With r2SCAN+U, we obtain for Fe$_2$Mo$_3$O$_{12}$ (space group Pm, No. 6) a formation energy from the elements of -1.82 eV per atom. When Fe2Mo3O12 (P21/c) is measured, the formation enthalpy is -702 kcal/mol (298 K).

With r²SCAN, we obtain for Li$_3$NbO$_4$ (space group Pmn2$_1$, No. 31) (remark: the crystal is unstable) an oxidative decomposition voltage relative to lithium metal of 3.43 V, a reduction limit V$_{red}$ (vs. Li) of 1.32 V and an electrochemical window width versus lithium of 2.11 V.

Calculations on F6 Fe1 Si1 (space group C2) with r2SCAN+U yield a density ρ of 3.78 g/cm^3 and an energy relative to the most stable decomposition products of 17 meV/atom.

Calculations on TiBF (space group Cmcm, No. 63) with GGA-PBE yield a formation energy from the elements of -1.69 eV per atom.

With r2SCAN+rVV10, we obtain for Mn$_3$CoSi (space group P2$_1$3, No. 198) a formation energy from the elements of -0.30 eV per atom.

Calculations on BaSrCo$_2$O$_5$ (space group P4/mmm, No. 123) with r2SCAN+U yield a largest atomic magnetic moment of 2.79 μB, a μ$_{0M}$ of 0.00 T and an energy by which FM order is favored over the best competing order of -196 meV per magnetic atom.

Calculations on BiScSe$_3$ (space group P2/m, No. 10) with r2SCAN+rVV10 yield a formation energy from the elements of -1.15 eV per atom.

With a fit to the RPA's screening (on r2SCAN's bands), we obtain for Tl$_2$HgCl$_4$ (space group P4/mmm, No. 123) a range-separation parameter of 1.19 Å⁻¹.

With r2SCAN+U, we obtain for Fe2V4O13 (space group P-4) a volume per atom of 21.5 Å^3/atom. When Fe2V4O13 (P21/c) is measured, the volume is 14.63 Å³/atom (153 K, diffraction).

Calculations on Na$_3$Nb$_3$O$_6$(BO$_3$)$_2$ (space group Cc, No. 9) with G0W0 with the Bethe-Salpeter equation (from r2SCAN) yield a computed optical band gap (G0W0-BSE) of 4.30 eV, a G0W0-BSE energy of the first direct exciton of 4.33 eV and a computed excitonic binding energy entering the optical bandgap of 0.84 eV.

Calculations on KNaZnSn (space group Pmmn) with HSE yield a computed E$_g$ of 0.34 eV.

Calculations on ScNiZn (space group Cmcm, No. 63) with r²SCAN yield a density ρ of 6.13 g/cm^3, an energy relative to the most stable decomposition products of -33 meV/atom, a cohesion energy of 3.86 eV per atom and a DOS at E$_F$ of 0.57 per eV per atom.

With GGA-PBE, we obtain for Rb$_2$CaH$_4$ (space group I4/mmm, No. 139) a magnetic moment per atom of 0.00 μB/atom.

With r²SCAN, we obtain for BaNi(CO$_3$)$_2$ (space group R$\bar{3}$c, No. 167) a shear modulus μ of 29 GPa and a modulus of elasticity in tension of 78 GPa.

With DFT (r2SCAN), we obtain for BaNi$_2$F$_6$ (space group Fm$\bar{3}$m, No. 225) (start: r²SCAN) a starting DFT (r2SCAN) gap for G0W0 of 3.26 eV.

Calculations on Sr2CuMnO3S (space group P4/nmm) with r²SCAN (remark: the magnetic order is undecided) yield a magnetic moment per atom of 0.50 μB/atom.

With r²SCAN, we obtain for NaLa$_2$RhO$_6$ (space group P2$_1$/c, No. 14) a volume per atom of 13.2 Å^3/atom.

Calculations on Cu$_2$VO$_3$(PO$_4$) (space group Cm, No. 8) with GGA-PBEsol yield a density ρ of 3.96 g/cm^3.

Calculations on Zr9Be8Si4Te3 (space group P-62m) with r²SCAN yield a formation energy from the elements of -0.75 eV per atom.

Calculations on OsPTe (space group P2$_1$/c, No. 14) with GGA-PBE yield a magnetic moment per atom of 0.00 μB/atom.

With DD-RSH-CAM, we obtain for KBePO$_4$ (space group Pna2$_1$, No. 33) a computed E$_g$ of 10.12 eV.

Calculations on TlAg$_3$O$_4$ (space group Fm$\bar{3}$m, No. 225) with r²SCAN yield a volume per atom of 15.6 Å^3/atom.

Calculations on V$_3$MoC$_4$ (space group Pm$\bar{3}$m, No. 221) with r²SCAN yield a density ρ of 6.61 g/cm^3, an energy relative to the most stable decomposition products of 139 meV/atom, a cohesion energy of 6.62 eV per atom and a DOS at E$_F$ of 0.55 per eV per atom.

Calculations on SrP$_2$N$_4$ (space group I$\bar{4}$, No. 82) with r²SCAN yield a magnetic moment per atom of 0.00 μB/atom.

Calculations on ZrNbSi (space group P4/nmm, No. 129) with PBEsol, Reuss's bound at 300 K yield a PBEsol Reuss bulk modulus K$_R$ at room temperature of 158 GPa.

Calculations on Cs3NiCl5 (space group P21/m) with r2SCAN+U yield a magnetic moment per atom of 0.00 μB/atom.

Calculations on Li3FeSiO5 (space group C2) with PBE+U yield a largest atomic magnetic moment of 3.75 μB, a μ$_{0M}$ of 0.00 T and an energy by which FM order is favored over the best competing order of -189 meV per magnetic atom.

With HSE, we obtain for Rb$_2$SrP$_4$O$_{12}$ (space group I$\bar{4}$, No. 82) a volume per atom of 16.1 Å^3/atom.

Calculations on Sr$_2$ScO$_3$Cl (space group P4/nmm, No. 129) with r2SCAN+rVV10 yield a formation energy from the elements of -3.40 eV per atom.

With HSE, we obtain for KCu$_3$Te$_2$ (space group C2/m, No. 12) a computed direct gap E$_g$^dir of 1.18 eV.

With r²SCAN, we obtain for EuIr$_3$P (space group P4/nmm, No. 129) a magnetic moment per atom of 1.23 μB/atom.

With r2SCANh, we obtain for SrPbTi2O6 (space group P4mm) a magnetic moment per atom of 0.00 μB/atom.